DFT results

According to PET-MAD-S 1.6+D3(BJ) (machine-learned potential), trigonal tellurium has an atomic volume of 35 Å³/atom. Experimentally, it has a volume of 33.99 Å³/atom (diffraction).
According to DFT-PBEsol, SnSi5C6 (Cm, no. 8) has an atomic volume of 11 Å³/atom.
At the GFN1-xTB (tight binding) level, SnSiGe2 (Pmm2, no. 25) (P = 4 GPa) shows an atomic volume of 24 Å³/atom.
At the PBE0@PBE level, InGa4P5 (Imm2, no. 44) (uniaxial strain ∥ [100]: +4.5%) shows a calculated bandgap of 2.3 eV.
According to DFT-PBE, Ni3Sn2Bi2 (Cm, no. 8) has a density of states within about 0.2 eV of the Fermi energy of 0.516 states/eV per atom.
At the PW91 level, BaLa2TiO6 (R32, no. 155) (P = 4 GPa) shows an atomic volume of 17 Å³/atom.
At the DFT-PBE level, Cd4SbB3O10 (Cm, no. 8) (under biaxial strain of -2% in the (010) plane) shows an atomic volume of 12 Å³/atom.
At the MACE-MPA-0 (machine-learned potential) level, Ba2ScBiO6 (P4/mmm, no. 123) shows a C44 of 57.81 GPa.
According to DFT-PBE, Ta3VO8 (P2/m) has a net spin moment of 0.2 μB/atom.
At the DFT-PBE level, La2MgSnO6 (Fm-3m, no. 225) (P = 10 GPa) shows a calculated smallest direct gap of 3.229 eV.
According to SCAN, Mn3Fe3GaBi (P-6m2) has a density of states within about 0.2 eV of the Fermi energy of 0.673 states/eV per atom, a spin polarisation of the electronic states near the Fermi level of -29.65 % and a highest spin magnetic moment among all atomic sites of 2.527 Bohr magnetons.
According to DFT-PBEsol, Pd2Au3In2Si3 (P2/m, no. 10) has an atomic volume of 18 Å³/atom.
According to DFT-PBEsol, HfGe2Si3N8 (Cm) (remark: doubtful) has a hole conductivity effective mass (directional harmonic mean) of 0.670 m_e.
At the HSE06@PBE level, AlGaO3 (R3c, no. 161) shows a calculated smallest direct gap of 5.763 eV. In the lab, AlGaO3 (alloy, R-3c) shows a band gap of 6.45 eV (film, XPS energy-loss onset).
At the DFT (LDA) level, LaRu2Si2 (I4/mmm, no. 139) shows an atomic volume of 17 Å³/atom.
At the PET-MAD-S 1.6 (machine-learned potential) level, CdHgSTe (Pmm2, no. 25) shows an incompressibility of 47 GPa.
At the GFN1-xTB (tight binding) level, SiGe (Pm, no. 6) (-3% strain along [001], no Poisson relaxation) shows a lowest optical phonon frequency at Γ (imaginary shown as negative) of 49.58 cm^-1.
According to DFT-PBEsol, GaAlN2 (Cm, no. 8) (Cm-type order, 50% pairs of dissimilar atoms) has a calculated bandgap of 2.9 eV.
According to DFT-PBEsol, Ba2RuTaO6 (Fm-3m, no. 225) has a crystal density of 8.322 g/cm^3, an avg. NN distance r_NN of 2.165 Å, a lattice constant a of 8.046 Å and a mean distance d_avg of the 6 nearest atoms from the Ru site of 2.033 Å.
At the HSE06@PBE level, Pb2AlSbO6 (P4/mmm) shows a calculated bandgap of 2.2 eV.
According to DFT-PBEsol, NaInS2 (R-3m, no. 166) (under biaxial strain of +1% in the (0001) plane) has a lattice constant a of 3.838 Å, a c lattice constant of 19.75 Å, a crystal density of 3.992 g/cm^3, an avg. NN distance r_NN of 2.705 Å, a shortest In nearest-neighbour distance of 2.645 Å and a longest In bond length in the first coordination shell of 2.645 Å. When unstrained NaInS2 (R-3m) is measured, a = 3.803, c = 19.89 Å (powder, X-ray diffraction).
According to SevenNet-l3i5 (machine-learned potential), Y2TaNbO8 (C2) (+2.4% biaxial strain in the (010) plane) has a strain energy E_s of 12.91 meV/atom and an avg. in-plane stress (+ = tension) of 6.514 GPa.
According to MACE-MPA-0+D3(BJ) (machine-learned potential), HfPtSe4 (P2/m) (+1.6% biaxial strain in the (100) plane) has a strain energy E_s of 3.314 meV/atom and an avg. in-plane stress (+ = tension) of 1.471 GPa.
At the PBE0 level, BaSc2ZrO6 (P4/mmm) shows a calculated smallest direct gap of 3.391 eV.